Relaxed structures from a DFT study of Hf on Pb's site in PbS (Fm-3m)

They can include metastable forms and reference structures, such as a clean host or a free molecule. Learned potentials proposed many of the starting structures, and made any amorphous part.

A periodic cell (HfPb26S27, charge +2), relaxed in r2SCAN+rVV10:
54
Lattice="8.9129 0 -8.9129 0 8.9129 -8.9129 8.9129 8.9129 0" pbc="T T T"
S 8.904 8.904 -15.232
S 11.889 11.868 -14.86
Pb 14.851 11.896 -14.853
S 14.88 14.866 -14.891
Pb 11.903 14.841 -14.844
Pb 8.915 2.976 -11.874
S 8.898 5.956 -11.873
Pb 2.995 8.912 -11.904
S 5.944 8.909 -11.892
Pb 8.917 8.917 -11.899
S 11.857 8.913 -11.864
S 8.902 11.865 -11.869
Pb 11.892 11.896 -11.892
S 14.857 11.864 -11.889
Pb 14.848 14.836 -11.897
Pb 8.919 14.855 -11.88
S 11.856 14.866 -11.867
S 8.915 2.557 -8.919
Pb 5.954 2.973 -8.917
Pb 11.872 2.972 -8.916
Pb 2.976 5.942 -8.911
S 5.96 5.953 -8.935
Pb 8.918 5.989 -8.912
S 11.859 5.956 -8.909
S 2.605 8.906 -8.931
Pb 5.929 8.917 -8.913
S 8.915 8.916 -8.917
Pb 11.9 8.918 -8.918
S 15.227 8.912 -8.912
S 5.964 11.868 -8.932
Pb 8.914 11.865 -8.918
S 11.871 11.871 -8.904
Pb 5.949 14.856 -8.915
S 8.912 15.267 -8.921
S 5.971 2.958 -5.972
Pb 8.916 2.97 -5.957
S 2.97 5.956 -5.95
S 8.926 5.957 -5.976
S 5.971 8.912 -5.975
S 8.931 11.869 -5.963
Pb 5.931 0 -5.932
Pb 2.987 2.991 -5.93
Pb 0.006 5.941 -5.944
Pb 5.943 5.929 -5.937
Pb 2.989 8.914 -5.933
Pb 8.916 8.919 -5.925
S 11.887 8.914 -5.948
S 2.948 2.958 -2.951
Pb 5.93 2.986 -2.99
Pb 2.978 5.931 -2.976
S 5.939 5.952 -2.981
Pb 5.927 8.911 -2.99
S 8.927 8.912 -2.609
Hf 8.916 8.915 -0.007

A periodic cell (HfPb63S64, charge +2), relaxed in r2SCAN+rVV10 with forces of up to 0.11 eV/Å left:
128
Lattice="-11.8838 0 11.8838 0 11.8838 11.8838 -11.8838 11.8838 0" pbc="T T T"
Pb -5.94 5.942 0.002
Pb -8.921 8.918 0.004
S -11.882 11.892 2.59
Pb -2.965 0.001 2.967
Pb -5.937 2.981 2.979
S -2.964 2.966 2.967
Pb -8.905 5.948 2.982
S -5.941 5.944 2.969
Pb -2.977 5.94 2.98
Pb -11.882 8.918 2.966
S -8.917 8.919 2.968
Pb -5.945 8.91 2.983
Pb -8.913 11.884 2.973
Pb -5.941 0 5.944
Pb -8.906 2.981 5.949
S -5.942 2.966 5.944
Pb -2.978 2.981 5.939
Pb -11.883 5.943 5.946
S -8.917 5.944 5.945
Pb -5.941 5.946 5.944
S -2.965 5.944 5.944
Pb 0 5.942 5.942
S -11.883 8.924 5.926
Pb -8.903 8.91 5.941
S -5.941 8.919 5.945
Pb -2.98 8.909 5.947
S -14.848 11.886 5.927
S -8.923 11.885 5.928
Pb -5.942 11.884 5.943
S -11.884 14.848 5.929
Pb -11.883 11.886 6.019
Pb -8.919 0.001 8.921
Pb -11.886 2.972 8.918
S -8.919 2.966 8.921
Pb -5.946 2.982 8.908
S -11.884 5.926 8.93
Pb -8.906 5.941 8.909
S -5.942 5.944 8.92
Pb -2.98 5.948 8.906
S -14.852 8.918 8.918
Pb -11.884 8.885 8.889
S -8.915 8.918 8.919
Pb -5.938 8.909 8.905
S -2.965 8.918 8.92
S -17.841 11.885 8.921
Pb -14.885 11.886 8.885
S -11.882 11.884 8.883
Pb -8.885 11.886 8.887
S -5.925 11.885 8.926
Pb -2.968 11.885 8.918
S -14.852 14.854 8.917
Pb -11.885 14.884 8.888
S -8.916 14.854 8.918
S -11.884 17.844 8.928
Pb -11.885 20.805 8.926
S -11.883 2.582 11.887
Pb -14.852 2.972 11.884
Pb -8.915 2.973 11.887
S -14.841 5.926 11.886
S -8.926 5.927 11.887
Pb -5.943 5.942 11.886
Pb -11.883 6.014 11.886
S -17.843 8.924 11.886
Pb -14.881 8.885 11.885
S -11.884 8.88 11.885
Pb -8.886 8.886 11.888
S -5.924 8.923 11.886
S -21.178 11.891 11.888
Pb -17.751 11.887 11.886
S -14.886 11.883 11.887
Pb -11.883 11.888 11.887
S -8.88 11.885 11.883
Pb -6.016 11.887 11.886
S -2.593 11.892 11.886
S -17.841 14.848 11.885
S -5.926 14.847 11.886
Pb -14.882 14.884 11.884
S -11.883 14.894 11.886
Pb -8.886 14.883 11.887
S -14.841 17.844 11.886
Pb -11.883 17.759 11.887
S -8.926 17.843 11.887
Pb -14.844 20.805 11.884
S -11.881 21.17 11.888
Hf -11.886 23.758 11.882
S -11.883 5.927 14.844
S -17.841 11.885 14.846
S -5.926 11.885 14.85
S -11.883 17.843 14.844
Pb -11.882 2.974 14.855
S -14.85 8.918 14.854
Pb -11.882 8.885 14.883
S -8.914 8.917 14.856
Pb -14.883 11.886 14.885
S -11.886 11.884 14.889
Pb -8.883 11.886 14.886
S -20.803 14.851 14.851
Pb -17.829 14.86 14.864
S -14.851 14.854 14.854
Pb -11.882 14.883 14.884
S -8.915 14.854 14.855
Pb -20.789 17.822 14.865
S -17.824 17.827 14.852
Pb -14.861 17.83 14.865
Pb -17.821 20.79 14.867
S -14.849 20.804 14.851
S -11.883 8.923 17.845
S -14.843 11.885 17.844
Pb -11.884 11.887 17.754
S -8.919 11.885 17.843
S -11.883 14.847 17.843
Pb -20.789 14.86 17.824
S -17.825 14.852 17.828
Pb -14.861 14.861 17.831
S -20.801 17.827 17.829
Pb -17.825 17.827 17.829
S -14.85 17.827 17.827
Pb -20.786 20.789 17.832
S -17.825 20.805 17.828
Pb -14.862 20.789 17.824
Pb -17.822 14.861 20.791
S -14.849 14.851 20.805
Pb -20.788 17.83 20.792
S -17.826 17.827 20.804
Pb -14.862 17.823 20.791
S -20.802 20.803 20.805
Pb -17.829 20.789 20.79
S -11.883 11.891 21.175

A periodic cell (HfPb26S27, charge +2), relaxed in HSE06:
54
Lattice="8.9129 0 -8.9129 0 8.9129 -8.9129 8.9129 8.9129 0" pbc="T T T"
S 8.91 8.909 -15.222
S 11.889 11.869 -14.859
Pb 14.849 11.899 -14.851
S 14.878 14.865 -14.89
Pb 11.902 14.839 -14.845
Pb 8.916 2.974 -11.879
S 8.898 5.957 -11.875
S 5.943 8.909 -11.89
Pb 8.916 8.916 -11.897
S 11.857 8.913 -11.861
S 8.903 11.863 -11.867
Pb 11.894 11.899 -11.895
S 14.855 11.865 -11.891
Pb 14.849 14.837 -11.896
Pb 8.921 14.856 -11.877
S 11.857 14.866 -11.87
S 8.915 2.572 -8.919
Pb 5.952 2.974 -8.916
Pb 11.876 2.973 -8.917
Pb 2.974 5.941 -8.914
S 5.958 5.956 -8.935
Pb 8.92 5.984 -8.91
S 11.86 5.959 -8.91
S 2.611 8.908 -8.924
Pb 5.932 8.917 -8.915
S 8.916 8.915 -8.918
Pb 11.899 8.917 -8.916
S 15.219 8.912 -8.915
S 5.966 11.864 -8.93
Pb 8.915 11.86 -8.916
S 11.87 11.866 -8.906
Pb 5.954 14.855 -8.913
S 8.913 15.251 -8.921
S 5.971 2.959 -5.972
Pb 8.915 2.972 -5.956
S 8.924 5.959 -5.974
S 5.972 8.913 -5.979
S 8.93 11.865 -5.965
Pb 5.931 0 -5.931
Pb 2.987 2.991 -5.933
Pb 0.006 5.941 -5.946
Pb 5.94 5.928 -5.935
S 2.972 5.957 -5.95
Pb 2.988 8.914 -5.932
Pb 8.917 8.917 -5.932
S 11.885 8.914 -5.949
Pb 2.991 0 -2.99
S 2.95 2.959 -2.951
Pb 5.933 2.989 -2.986
Pb 2.984 5.928 -2.978
S 5.937 5.953 -2.983
Pb 5.929 8.913 -2.989
S 8.919 8.912 -2.618
Hf 8.915 8.913 -0.006

A periodic cell (HfPb26S27, charge +1, net moment 1 μB), relaxed in HSE06:
54
Lattice="8.9129 0 -8.9129 0 8.9129 -8.9129 8.9129 8.9129 0" pbc="T T T"
S 8.919 8.92 -15.227
S 11.894 11.881 -14.852
Pb 14.852 11.898 -14.854
S 14.877 14.86 -14.89
Pb 11.908 14.845 -14.838
Pb 8.912 2.971 -11.88
S 8.892 5.948 -11.878
S 5.941 8.903 -11.891
Pb 8.912 8.914 -11.889
S 11.865 8.912 -11.871
S 8.899 11.869 -11.877
Pb 11.891 11.899 -11.893
S 14.851 11.865 -11.894
Pb 14.851 14.843 -11.894
Pb 8.922 14.853 -11.876
S 11.856 14.86 -11.871
S 8.916 2.566 -8.917
Pb 5.952 2.972 -8.921
Pb 11.88 2.977 -8.918
Pb 2.97 5.944 -8.908
S 5.955 5.948 -8.94
Pb 8.924 5.979 -8.908
S 11.872 5.956 -8.905
S 2.606 8.921 -8.914
Pb 5.941 8.915 -8.922
S 8.915 8.915 -8.918
Pb 11.891 8.916 -8.91
S 15.222 8.903 -8.925
S 5.955 11.868 -8.933
Pb 8.912 11.855 -8.92
S 11.871 11.876 -8.9
Pb 5.955 14.851 -8.913
S 8.911 15.256 -8.922
S 5.971 2.965 -5.97
Pb 8.914 2.976 -5.954
S 8.928 5.955 -5.962
S 5.963 8.913 -5.968
S 8.936 11.875 -5.963
Pb 5.945 0 -5.946
Pb 2.985 2.985 -5.935
Pb 0.011 5.944 -5.949
Pb 5.945 5.928 -5.937
S 2.976 5.959 -5.946
Pb 2.998 8.913 -5.922
Pb 8.922 8.916 -5.943
S 11.886 8.921 -5.947
Pb 2.975 0.001 -2.974
S 2.95 2.966 -2.951
Pb 5.928 2.983 -2.993
Pb 2.982 5.929 -2.976
S 5.932 5.943 -2.987
Pb 5.921 8.915 -2.999
S 8.908 8.904 -2.614
Hf 8.914 8.911 -0.007

A periodic cell (HfPb26S27, charge +2), relaxed in DD-RSH-CAM:
54
Lattice="8.9129 0 -8.9129 0 8.9129 -8.9129 8.9129 8.9129 0" pbc="T T T"
S 8.909 8.908 -15.221
S 11.889 11.869 -14.858
Pb 14.851 11.899 -14.852
S 14.879 14.866 -14.891
Pb 11.902 14.84 -14.845
Pb 8.915 2.974 -11.878
S 8.897 5.958 -11.874
S 5.944 8.909 -11.89
Pb 8.917 8.916 -11.901
S 11.856 8.913 -11.861
S 8.902 11.863 -11.867
Pb 11.893 11.899 -11.894
S 14.855 11.865 -11.891
Pb 14.849 14.838 -11.896
Pb 8.92 14.856 -11.877
S 11.855 14.867 -11.868
S 8.915 2.573 -8.919
Pb 5.953 2.974 -8.917
Pb 11.875 2.972 -8.917
Pb 2.973 5.941 -8.913
S 5.958 5.957 -8.936
Pb 8.92 5.98 -8.91
S 11.86 5.959 -8.909
S 2.612 8.908 -8.925
Pb 5.928 8.916 -8.915
S 8.916 8.915 -8.918
Pb 11.903 8.917 -8.916
S 15.218 8.912 -8.914
S 5.966 11.863 -8.931
Pb 8.915 11.864 -8.916
S 11.869 11.866 -8.905
Pb 5.954 14.855 -8.914
S 8.913 15.251 -8.921
S 5.972 2.958 -5.973
Pb 8.915 2.972 -5.956
S 8.925 5.96 -5.975
S 5.973 8.912 -5.979
S 8.931 11.865 -5.965
Pb 5.932 0 -5.931
Pb 2.987 2.991 -5.932
Pb 0.007 5.942 -5.946
Pb 5.942 5.928 -5.936
S 2.972 5.958 -5.95
Pb 2.989 8.914 -5.931
Pb 8.916 8.917 -5.929
S 11.885 8.914 -5.949
Pb 2.99 0.001 -2.989
S 2.948 2.958 -2.95
Pb 5.932 2.987 -2.987
Pb 2.982 5.928 -2.977
S 5.937 5.953 -2.983
Pb 5.928 8.913 -2.99
S 8.92 8.912 -2.619
Hf 8.915 8.914 -0.006

A periodic cell (HfPb26S27, charge +1, net moment 1 μB), relaxed in DD-RSH-CAM with forces of up to 0.13 eV/Å left:
54
Lattice="8.9129 0 -8.9129 0 8.9129 -8.9129 8.9129 8.9129 0" pbc="T T T"
S 8.921 8.92 -15.21
S 11.897 11.879 -14.85
Pb 14.857 11.902 -14.857
S 14.876 14.861 -14.888
Pb 11.906 14.847 -14.839
Pb 8.91 2.973 -11.875
S 8.89 5.952 -11.877
S 5.943 8.901 -11.892
Pb 8.912 8.914 -11.887
S 11.864 8.913 -11.868
Pb 14.832 8.918 -11.909
S 8.9 11.866 -11.879
Pb 11.888 11.901 -11.889
S 14.847 11.865 -11.899
Pb 8.925 14.848 -11.876
Pb 14.851 14.842 -11.893
S 11.858 14.86 -11.871
S 8.919 2.582 -8.917
Pb 5.957 2.972 -8.923
Pb 11.876 2.979 -8.918
Pb 2.97 5.942 -8.908
S 5.955 5.951 -8.941
Pb 8.924 5.981 -8.908
S 11.872 5.959 -8.905
S 2.619 8.921 -8.912
Pb 5.944 8.915 -8.924
S 8.915 8.914 -8.918
Pb 11.888 8.917 -8.909
S 15.205 8.898 -8.928
S 5.953 11.866 -8.932
Pb 8.911 11.854 -8.92
S 11.871 11.873 -8.9
Pb 5.956 14.848 -8.911
S 8.91 15.248 -8.925
S 5.97 2.963 -5.969
Pb 8.915 2.976 -5.958
Pb 0.012 5.944 -5.95
S 8.927 5.957 -5.961
S 5.964 8.913 -5.969
S 8.935 11.873 -5.962
Pb 5.946 0 -5.947
Pb 2.984 2.984 -5.935
Pb 5.948 5.925 -5.944
S 2.98 5.959 -5.943
Pb 2.994 8.911 -5.921
Pb 8.926 8.916 -5.947
S 11.888 8.921 -5.949
Pb 2.977 0 -2.977
S 2.95 2.965 -2.951
Pb 5.929 2.979 -2.991
Pb 2.975 5.928 -2.973
S 5.931 5.946 -2.989
S 8.905 8.899 -2.626
Hf -0.001 0.004 -0.003
